Computed values

## ThPdOTe (space group P4/nmm)
hybrid DFT (HSE06) results
calculated band gap: 0.00 eV

## AgNaGeF6 (space group P-31c)
hybrid DFT (HSE06) results
calculated smallest direct band-gap energy E_g,dir: 4.80 eV
calculated E_g^SOC: 4.70 eV
ρ: 3.96 g/cm3
ΔE vs. competing phases: 14 meV/atom

## AlBeCo2(110) slab (space group Fm-3m), spin polarisation off
DFT (r2SCAN) results
γ_surf: 2.75 J/m²

## Ni3Sb (space group Cmcm)
DFT (r2SCAN) results
formation energy per atom: -0.06 eV atom⁻¹
experiment: Ni3Sb (δ, Pmmn): formation enthalpy -75.3 kJ/mol

## Mo2FeB2 (space group P4/mbm)
DFT (r2SCAN) results
ρ: 8.50 g/cm3
ΔE vs. competing phases: -34 meV/atom
cohesive energy: 6.10 eV atom⁻¹
electronic DOS g(E_F): 0.38 per eV per atom
experiment: density 8.441 g/cm³

## V2O5 (vanadium pentoxide) (space group P4_122)
hybrid DFT (HSE06) results
average volume per atom: 17.6 A^3/atom
experiment: V2O5 (Pmmn): volume 12.91 Å³/atom (diffraction)

## Zr2CaC2O (space group P4/nmm)
DFT (r2SCAN) results
average volume per atom: 13.3 A^3/atom

## NaCu4Sb (space group F-43m), face: (1 0 0)
a learned potential, on slabs that it relaxed and DFT didn't results
mean surface energy γ of the equilibrium morphology (slabs relaxed by ML force field, not by DFT): 1.14 J/m²
relative area of the predominant {hkl} family on the equilibrium crystal shape (ECS), from MLIP-optimized slabs without DFT reoptimization: 46 %
flatness of the equilibrium crystal shape from slabs relaxed with a machine-learning potential rather than DFT: 1
equilibrium crystal shape (ECS) elongation from MLFF-relaxed slabs without DFT relaxation: 1
equilibrium morphology sphericity (slabs optimised by ML potential, not by DFT): 0.98
relative area of the {100} form in the equilibrium morphology (slabs optimised with a machine-learning force field, not by DFT): 20 %

## Hf4CuS8 (space group F-43m)
DFT (r2SCAN) results
total magnetic moment per atom: 0.00 μB per atom

## EuAg3MgIr3S8O32 (space group C2/m)
hybrid DFT (HSE06) results
calculated smallest direct band-gap energy E_g,dir: 1.81 eV

## NiSn (space group Cmcm)
DFT (r2SCAN) results
modulus of rigidity: 50 GPa
elastic modulus: 132 GPa

## VTi2ScO6 (space group R3), neutral oxygen vacancy (Vac_O)
DFT (r2SCAN) results
net magnetic moment of the vacancy supercell relative to the pristine supercell: 0.00 μB

## NbTaNa2Se2S2 (space group P-6m2)
hybrid DFT (HSE06) results
average volume per atom: 18.8 A^3/atom

## CsKSc8Zr6N16 (space group P2/m)
DFT (r2SCAN) results
average volume per atom: 12.8 A^3/atom

## Li2Ni31O32 (space group R-3m), carriers: holes
HSE06 with spin-orbit coupling where it matters, averaged at 300 K, over all directions results
remark: without spin-orbit coupling
direction-averaged hole mass from HSE06: 1.49 mₑ

## Cd2HgTeSe2 (space group Cc)
r2SCAN+rVV10 results
total magnetic moment per atom: 0.00 μB per atom

## Ta2AgF12 (space group P-1)
r2SCAN+D4 results
average volume per atom: 14.4 A^3/atom
experiment: volume 14.84 Å³/atom (diffraction)

## MoScB4 (space group Pbam)
r2SCAN+rVV10 results
total magnetic moment per atom: 0.00 μB per atom

## MnRe7B16(001) slab (space group Pmma)
PET-MAD, on structures that it relaxed and DFT didn't results
remark: on (001), with the saddle 0.58 eV below the gas
E_a(CO(g) dissociative adsorption, MLIP//MLIP): 0.00 eV

## TiGe2F8 (space group P2_1/c)
r2SCAN+rVV10 results
incompressibility: 31 GPa

## Ca2NiSi3 (space group Fddd)
DFT (r2SCAN) results
calculated band gap: 0.00 eV

## Li10BaLa4Al4SiO20 (space group Cm)
PBE0 results
average volume per atom: 11.4 A^3/atom

## PtBi4Te3 (space group R-3m)
r2SCAN+D4 results
formation energy per atom: -0.25 eV atom⁻¹

## Al3Ca8 (space group P-1)
DFT (r2SCAN) results
average volume per atom: 32.1 A^3/atom

## Tc2V2Ti(105) slab (space group P4/mmm)
DFT (r2SCAN) results
γ_surf: 2.93 J/m²

## Mo2V2O11(001) slab (space group Pmmn)
DFT (r2SCAN) results
γ_surf: 0.18 J/m²

## CuSiAsS (space group Pmn2_1)
hybrid DFT (HSE06) results
calculated smallest direct band-gap energy E_g,dir: 1.33 eV
calculated E_g^SOC: 1.32 eV
ρ: 4.26 g/cm3
ΔE vs. competing phases: -29 meV/atom

## BiGa19As20 (space group I-4)
r2SCANh results
average volume per atom: 23.2 A^3/atom

## In10MgSe10S6 (space group R3m)
DFT (r2SCAN) results
average volume per atom: 25.9 A^3/atom

## RbLiAl8V2O18 (space group P-3m1)
DFT (r2SCAN) results
ρ: 3.44 g/cm3
ΔE vs. competing phases: 52 meV/atom
cohesive energy: 6.06 eV atom⁻¹

## In6Zn4Se13 (space group I-43m)
DFT (r2SCAN) results
formation energy per atom: -0.55 eV atom⁻¹

## TiRhLaPbO6 (space group Pc)
hybrid DFT (HSE06) results
calculated band gap: 2.69 eV